RbH2SBr (Pmma)
functional: G0W0 with the Bethe-Salpeter equation (from r²SCAN)
calculated Eg^opt (G0W0+BSE): 5.88 eV
lowest G₀W₀-BSE excitation energy at Q = 0: 5.88 eV
calculated exciton binding energy Eb accounted for in the optical band gap: 1.14 eV

CsPH2 (P21)
functional: G0W0 with the Bethe-Salpeter equation (from r²SCAN)
remark: estimated for the indirect exciton, with the direct one at 3.52 eV
calculated Eg^opt (G0W0+BSE): 3.39 eV

(NH4)2(Br2)Br2 (I4/mmm)
functional: G0W0 with the Bethe-Salpeter equation (from r²SCAN)
calculated Eg^opt (G0W0+BSE): 2.71 eV
lowest G₀W₀-BSE excitation energy at Q = 0: 2.71 eV
calculated exciton binding energy Eb accounted for in the optical band gap: 0.89 eV

Rb2Mg2AsP (P4mm)
functional: G0W0 with the Wannier-Mott model (from r²SCAN)
remark: with the Wannier-Mott model standing in for that equation
calculated Eg^opt (G0W0+BSE): 2.56 eV

TiP2S6 (Fdd2)
functional: G0W0 with the Bethe-Salpeter equation (from r²SCAN)
calculated Eg^opt (G0W0+BSE): 2.04 eV
lowest G₀W₀-BSE excitation energy at Q = 0: 2.06 eV
calculated exciton binding energy Eb accounted for in the optical band gap: 0.58 eV

Ca2PN3 (Cmce)
functional: G0W0 with the Wannier-Mott model (from r²SCAN)
remark: with the binding by the Wannier-Mott model
calculated Eg^opt (G0W0+BSE): 4.39 eV

rhombohedral CsGeCl3 (R3m)
functional: G0W0 with the Wannier-Mott model (from r²SCAN)
remark: with the binding by the Wannier-Mott model
calculated Eg^opt (G0W0+BSE): 3.23 eV

potassium metavanadate (Pbcm)
functional: G0W0 with the Bethe-Salpeter equation (from r²SCAN)
calculated Eg^opt (G0W0+BSE): 3.47 eV
lowest G₀W₀-BSE excitation energy at Q = 0: 3.47 eV
calculated exciton binding energy Eb accounted for in the optical band gap: 2.09 eV
observed: band gap 3.1 eV (powder, 295 K, diffuse reflectance)

Sr14(O2)15 (P-1)
functional: G0W0 with the Bethe-Salpeter equation (from r²SCAN)
calculated Eg^opt (G0W0+BSE): 0.65 eV
Eb (lowest singlet exciton, G0W0 QP levels): 1.61 eV

Ga2SeS (P63mc)
functional: G0W0 with the Wannier-Mott model (from r²SCAN)
remark: with the Wannier-Mott model standing in for that equation
calculated Eg^opt (G0W0+BSE): 2.50 eV

Cs2KYBr6 (Fm-3m)
functional: G0W0 with the Bethe-Salpeter equation (from r²SCAN)
calculated Eg^opt (G0W0+BSE): 5.74 eV
lowest G₀W₀-BSE excitation energy at Q = 0: 5.74 eV
calculated exciton binding energy Eb accounted for in the optical band gap: 1.42 eV

magnesium iodide (Fd-3m)
functional: G0W0 with the Bethe-Salpeter equation (from r²SCAN)
calculated Eg^opt (G0W0+BSE): 5.11 eV
lowest G₀W₀-BSE excitation energy at Q = 0: 5.11 eV
calculated exciton binding energy Eb accounted for in the optical band gap: 0.35 eV

Lu3RhO6 (R-3)
functional: G0W0 with the Bethe-Salpeter equation (from r²SCAN)
calculated Eg^opt (G0W0+BSE): 2.17 eV
lowest G₀W₀-BSE excitation energy at Q = 0: 2.17 eV
calculated exciton binding energy Eb accounted for in the optical band gap: 1.83 eV

K2Li14Zr3O14 (Immm)
functional: G0W0 with the Bethe-Salpeter equation (from r²SCAN)
calculated Eg^opt (G0W0+BSE): 6.21 eV
lowest G₀W₀-BSE excitation energy at Q = 0: 6.22 eV
calculated exciton binding energy Eb accounted for in the optical band gap: 0.99 eV

monazite-type calcium selenate (P21/c)
functional: G0W0 with the Bethe-Salpeter equation (from r²SCAN)
calculated Eg^opt (G0W0+BSE): 5.96 eV
lowest G₀W₀-BSE excitation energy at Q = 0: 5.96 eV
calculated exciton binding energy Eb accounted for in the optical band gap: 1.23 eV

H2SiO2 (Im-3)
functional: G0W0 with the Bethe-Salpeter equation (from r²SCAN)
calculated Eg^opt (G0W0+BSE): 9.04 eV
lowest G₀W₀-BSE excitation energy at Q = 0: 9.04 eV
calculated exciton binding energy Eb accounted for in the optical band gap: 1.72 eV